Within MEAM (force field), hcp Ni (ε_[1-100] = -1.6%, uniaxial) is found to have a cell volume per atom of 10.9 Å^3/atom. Measurements on unstrained Ni (Fm-3m) find a volume of 10.94 Å³/atom (293 K, diffraction).
body-centered cubic Ba was studied in LDA, where its cell volume per atom equals 50.0 Å^3/atom. In the lab, it shows a volume of 63.44 Å³/atom (300 K, diffraction).